| formula | space group | functional | result | experiment |
|---|---|---|---|---|
| C3H9BF3P | P21/m | r2SCAN + spin-orbit coupling | r2SCAN gap with SOC 6.73 eV | - |
| Eu4OCl6 | P63mc | r2SCAN+rVV10 | cell volume per atom 24.3 Å³ per atom | volume 25.15 Å³/atom (diffraction) |